First-principles data

Task: estimate the MACE-MPA-0 (machine-learned potential) result for BiLu₄P₃ in Pm-3m (remark: without LO-TO splitting).
Answer: top zone-centre optical mode 237 cm⁻¹

Q: What does PBEsol give for cotunnite (PbCl2) in Pnma (+2.25% shear strain between [010] and [100]) (remark: without LO-TO splitting)?
A: The top zone-centre optical mode is 220 cm⁻¹.

Task: estimate the PET-MAD-S 1.6 (machine-learned potential) result for In₂MgPd₅ in I4/mmm (remark: without LO-TO splitting).
Answer: top zone-centre optical mode 269 cm⁻¹

Task: estimate the PBEsol result for Pb4ZnSeTe4 in I4/mmm (remark: without LO-TO splitting).
Answer: top zone-centre optical mode 198 cm⁻¹

Q: What does SevenNet-l3i5 (machine-learned potential) give for Ge₃Ir₂RhSc₃ in Amm2 (remark: without LO-TO splitting)?
A: The top zone-centre optical mode is 258 cm⁻¹.

Task: estimate the PET-OMAD-S (machine-learned potential) result for AgCoCuSn in Pmmm (+3% [010]/[100] shear strain) (remark: without LO-TO splitting).
Answer: top zone-centre optical mode 226 cm⁻¹

Task: estimate the r2SCAN result for La₂O₄RbTl in P-6m2 (remark: without LO-TO splitting).
Answer: top zone-centre optical mode 435 cm⁻¹

Q: What does PBEsol give for BaMoO4 in I41/amd (remark: without LO-TO splitting)?
A: The top zone-centre optical mode is 905 cm⁻¹.
In the lab, BaMoO4 (I41/a) shows a highest zone-centre phonon of 892 cm⁻¹ (spontaneous Raman).

Task: estimate the rVV10 result for chlorotrifluoromethane in Cmc2₁ (at 4 GPa) (remark: without LO-TO splitting).
Answer: top zone-centre optical mode 1083 cm⁻¹

Q: What does EAM (force field) give for Co₇W in Fm-3m (remark: without LO-TO splitting)?
A: The top zone-centre optical mode is 313 cm⁻¹.

Task: estimate the PET-MAD-S 1.6 (machine-learned potential) result for Pb₂S₂SnTe in I4/mmm (remark: without LO-TO splitting).
Answer: top zone-centre optical mode 173 cm⁻¹

Q: What does PBEsol give for K2LiBi in Cmcm (remark: without LO-TO splitting)?
A: The top zone-centre optical mode is 422 cm⁻¹.

Q: What does r²SCAN+D3(BJ) give for carbon diselenide in Pnma (remark: without LO-TO splitting)?
A: The top zone-centre optical mode is 1323 cm⁻¹.

Q: What does MACE-MPA-0 (machine-learned potential) give for Co₃Ni₃RuTi in Amm2 (remark: without LO-TO splitting)?
A: The top zone-centre optical mode is 246 cm⁻¹.

Task: estimate the PBEsol result for Cd₂InKS₄ in I-42m (remark: without LO-TO splitting).
Answer: top zone-centre optical mode 319 cm⁻¹

Q: What does MACE-MPA-0 (machine-learned potential) give for Ge₄Pd₃Zr in Pm (remark: doubtful: it relaxed to a cell whose proportions differ from the given one's by over 8%; without LO-TO splitting)?
A: The top zone-centre optical mode is 199 cm⁻¹.

Q: What does PET-MAD-S 1.6 (machine-learned potential) give for Ag₂Pb₂Sr in P4/nmm (remark: without LO-TO splitting)?
A: The top zone-centre optical mode is 144 cm⁻¹.

Q: What does PET-OMat-S (machine-learned potential) give for N₂RuVZr in R3m (remark: without LO-TO splitting)?
A: The top zone-centre optical mode is 584 cm⁻¹.

Q: What does r2SCAN give for La2Ti2O7 in P21 (remark: without LO-TO splitting)?
A: The top zone-centre optical mode is 796 cm⁻¹.

Q: What does r2SCAN give for ordered Pb₂SnS₀.₅Te₂.₅ in P3m1 (remark: without LO-TO splitting)?
A: The top zone-centre optical mode is 184 cm⁻¹.

Task: estimate the GFN1-xTB (tight binding) result for AlAs₂B₄P₃ in R3m (remark: without LO-TO splitting).
Answer: top zone-centre optical mode 721 cm⁻¹

Task: estimate the PBEsol result for La₂LuSn₂ in Immm (remark: without LO-TO splitting).
Answer: top zone-centre optical mode 163 cm⁻¹

Task: estimate the PBEsol result for Au₃F₇Ru in Imm2 (remark: without LO-TO splitting).
Answer: top zone-centre optical mode 596 cm⁻¹

Q: What does PET-OMat-S (machine-learned potential) give for Fe₅MnPt₂ in I4/mmm (remark: without LO-TO splitting)?
A: The top zone-centre optical mode is 268 cm⁻¹.